{"formula": "A15 Nb3Sn", "sg": "Pm-3n", "case": "+2% biaxial strain in the (001) plane", "measured": "unstrained Nb3Sn (Pm-3n): volume = 18.42 Å³/atom (diffraction)", "xc": "DFT (PBEsol)", "volume [Å³ per atom]": 19}
{"formula": "In2HgTe2", "sg": "No. 11", "xc": "DFT (PBEsol)", "volume [Å³ per atom]": 30}